PtCoSi2 [P21]
functional: DFT (PBE)
density: 10.03 g/cm³
mean distance to the nearest neighbour: 2.365 Å
lattice constant a: 4.587 Å
lattice constant b: 4.676 Å
lattice constant c: 4.791 Å
β of the conventional cell: 91.48 °

ZnPb [Pm-3m]
functional: DFT (PBE)
density: 9.227 g/cm³
mean distance to the nearest neighbour: 3.170 Å
lattice constant a: 3.661 Å
mean distance from the Zn site to its 8 nearest neighbours: 3.170 Å

TaCr5N6 [C2/m]
functional: DFT-LDA
density: 8.842 g/cm³
mean distance to the nearest neighbour: 1.991 Å
lattice constant a: 14.03 Å
lattice constant b: 2.708 Å
lattice constant c: 5.190 Å
β of the conventional cell: 90.14 °

WO3 [P4/nmm]
functional: DFT (r2SCAN)
density: 6.869 g/cm³
lattice constant a: 5.327 Å
experimental value: a = 5.25, c = 3.915 Å (tetragonal, above 700 °C); WO3 (P21/c): density = 7.16 g/cm³

Fe4C2AsCl [P-6m2]
functional: DFT (r2SCAN)
density: 6.450 g/cm³
mean distance to the nearest neighbour: 2.131 Å
lattice constant a: 3.090 Å
lattice constant c: 11.14 Å
mean distance from the Fe site to its 3 nearest neighbours: 2.004 Å

CaSi6 [Cmcm]
functional: DFT-LDA
density: 2.763 g/cm³
mean distance to the nearest neighbour: 2.451 Å
lattice constant a: 4.463 Å
lattice constant b: 10.02 Å
lattice constant c: 11.21 Å
mean distance from the Ca site to its 18 nearest neighbours: 3.304 Å
experimental value: a = 4.495 Å (single-crystal and powder X-ray diffraction, on the paper's own axes)

Ge2Ga2Se5 [P-3m1]
functional: rev-vdW-DF2
density: 5.638 g/cm³
mean distance to the nearest neighbour: 2.655 Å
lattice constant a: 3.839 Å
mean distance from the Se site to its first shell of neighbours: 2.729 Å

YGe2SbTe5 [P3m1]
functional: rev-vdW-DF2
density: 6.057 g/cm³
mean distance to the nearest neighbour: 2.980 Å
lattice constant a: 4.276 Å
lattice constant c: 17.21 Å
mean distance from the Y site to its 6 nearest neighbours: 3.071 Å

Ca5CdO6 [Cm]
functional: DFT (PBEsol)
density: 3.562 g/cm³
mean distance to the nearest neighbour: 2.265 Å
lattice constant a: 11.66 Å
lattice constant b: 3.944 Å
lattice constant c: 8.286 Å
β of the conventional cell: 90.93 °

Zn2GeP2Br2 [C2]
functional: DFT (PBE)
density: 3.925 g/cm³
mean distance to the nearest neighbour: 2.376 Å
lattice constant a: 7.762 Å
lattice constant b: 11.45 Å
lattice constant c: 5.502 Å
β of the conventional cell: 132.6 °

Li2Sn2C3 [R3m]
functional: DFT (PBEsol)
density: 4.916 g/cm³
mean distance to the nearest neighbour: 2.160 Å
lattice constant a: 3.492 Å
lattice constant c: 27.57 Å
mean distance from the Li site to its first shell of neighbours: 2.204 Å

Ca2TiSnO6 [P4/mmm]
functional: DFT (PBEsol)
density: 4.671 g/cm³
mean distance to the nearest neighbour: 2.092 Å
lattice constant a: 3.940 Å
lattice constant c: 7.846 Å
mean distance from the Ca site to its 12 nearest neighbours: 2.783 Å

ordered In0.875Al0.125As [Pmm2]
functional: DFT (PBEsol)
density: 5.391 g/cm³
mean distance to the nearest neighbour: 2.590 Å
lattice constant a: 4.270 Å
lattice constant b: 8.553 Å
lattice constant c: 12.06 Å
mean distance from the Al site to its 4 nearest neighbours: 2.502 Å

ordered In0.25Ga0.25Al0.5As0.5Sb0.5 [C2]
functional: DFT (PBE)
density: 4.658 g/cm³
mean distance to the nearest neighbour: 2.579 Å
lattice constant a: 8.620 Å
lattice constant b: 12.11 Å
lattice constant c: 8.629 Å
β of the conventional cell: 90.04 °

Bi2OS2 [P4/nmm]
functional: r2SCAN+D3(BJ)
density: 7.638 g/cm³
mean distance to the nearest neighbour: 2.498 Å
lattice constant a: 3.947 Å
lattice constant c: 13.90 Å
mean distance from the S site to its first shell of neighbours: 2.751 Å
experimental value: a = 3.961, c = 13.802 Å (tetragonal layered, CeOBiS2 type, 300 K, synchrotron powder XRD)

PbHgSTe [P4/mmm]
functional: DFT (PBEsol)
density: 8.766 g/cm³
mean distance to the nearest neighbour: 2.914 Å
lattice constant a: 4.121 Å
lattice constant c: 6.330 Å
mean distance from the Hg site to its 6 nearest neighbours: 2.998 Å

CuAu-I ordered InGaAs2 [P-4m2]
functional: DFT (PBE)
density: 5.215 g/cm³
mean distance to the nearest neighbour: 2.554 Å
lattice constant a: 4.214 Å
lattice constant c: 5.996 Å
shortest distance from Ga to another atom: 2.521 Å

CsCl-type TaRu
functional: DFT (r2SCAN)
density: 14.85 g/cm³
mean distance to the nearest neighbour: 2.736 Å
lattice constant a: 3.159 Å
mean distance from the Ta site to its 8 nearest neighbours: 2.736 Å
experimental value: a = 3.187 Å (diffraction); TaRu (L1_0, P4/mmm): density = 14.83 g/cm³

ordered CdS0.2Se0.4Te0.4 [R3m]
functional: DFT (PBEsol)
density: 7.058 g/cm³
mean distance to the nearest neighbour: 2.841 Å
lattice constant a: 4.039 Å
lattice constant c: 50.32 Å
mean distance from the Cd site to its first shell of neighbours: 2.881 Å

ordered Ta0.5Nb0.5C [C2/m], C2/m order
functional: DFT (PBEsol)
density: 11.27 g/cm³
mean distance to the nearest neighbour: 2.218 Å
lattice constant a: 16.33 Å
lattice constant b: 3.140 Å
lattice constant c: 5.446 Å
β of the conventional cell: 109.4 °

BiInH6 [P4/mmm], P4/mmm order with 33% unlike pairs
functional: DFT (PBEsol)
density: 4.275 g/cm³
mean distance to the nearest neighbour: 1.973 Å

LaMnCuGe2 [I-4m2]
functional: DFT (PBE)
density: 7.060 g/cm³
mean distance to the nearest neighbour: 2.655 Å
lattice constant a: 4.231 Å
lattice constant c: 10.58 Å
mean distance from the Cu site to its 4 nearest neighbours: 2.502 Å

ordered W0.5Mo0.5 [R-3m]
functional: DFT (PBE)
density: 14.14 g/cm³
mean distance to the nearest neighbour: 2.726 Å
lattice constant a: 3.003 Å
lattice constant c: 12.62 Å
shortest distance from W to another atom: 2.726 Å

Sb [Pm-3m], started as P21/m
functional: DFT (PBEsol)
density: 7.029 g/cm³
mean distance to the nearest neighbour: 3.064 Å
lattice constant a: 3.064 Å
shortest distance from Sb to another atom: 3.064 Å
experimental value: a = 3.16 Å (diffraction); Sb (rhombohedral, R-3m): density = 6.7 g/cm³ (293 K)